Computed values

Compound & Symmetry & System & experiment & Functional & Cell volume per atom [Å3/atom] \\
\hline
trigonal ordered Ga$_{0.25}$Al$_{0.75}$N & P3m1 & +1.5% uniaxial strain parallel to [0001] & - & CHGNet 0.3.0 (machine-learned potential) & 10.9 \\
tetragonal IrMo$_2$Rh & I4/mmm & - & - & r2SCAN meta-GGA & 14.6 \\
HfS & P63/mmc & - & - & OFR2 & 16.6 \\
hexagonal aluminum antimonide & P6$_3$/mmc & (0001) biaxial strain, ε = -2% & unstrained AlSb (F-43m): volume = 28.86 Å³/atom (diffraction) & HSE06 hybrid DFT & 22.6 \\
wurtzite-derived Mg$_2$N$_3$P & - & - & volume = 10.87 Å³/atom (diffraction) & r2SCAN+D4 & 10.7 \\
rhombohedral Cu$_3$Pt & R$\bar{3}$m & - & - & r2SCAN meta-GGA & 12.7 \\
cubic lithium thioantimonate & P$\bar{4}$3m & - & - & r2SCAN meta-GGA & 21.7 \\
trigonal BrF$_2$Na$_3$ & P$\bar{3}$m1 & - & - & r2SCAN+rVV10 & 15.9 \\
In2Si2O7 & C2/m & - & volume = 11.89 Å³/atom (300 K, diffraction) & HSE06 hybrid DFT & 12.0 \\
Mg3HgTe4 & P-43m & -1.5% uniaxial strain along [001] & - & r2SCAN+D3(BJ) & 33.4 \\
Hf4CO3 & Pm-3m & - & - & DFT-LDA & 11.3 \\
cubic AgBa$_2$Sb & Fm$\bar{3}$m & - & - & DFT (PBEsol) & 34.2 \\